Simulation summary

RS-DDH run on RbLaS₂ (space group P-3m1) finished: theoretical band gap = 4.1 eV [observed: RbLaS2 (R-3m): band gap = 3.84 eV (doped, band edge in photoluminescence excitation)]
DFT-r2SCAN run on RhPS (space group P2₁3) finished: Poisson's ratio (Hill average) = 0.226, longitudinal speed of sound in a polycrystal = 7.347 km/s, transverse speed of sound in a polycrystal = 4.374 km/s, elastic Debye temperature = 583.0 K
DFT-PBEsol run on AgY₂Sc (space group P4/mmm) finished: bulk modulus = 57 GPa
r²SCAN+SOC run on Ta₃WSi₂ (space group Fmm2) finished: density of states within about 0.2 eV of the Fermi level = 0.636 states/eV per atom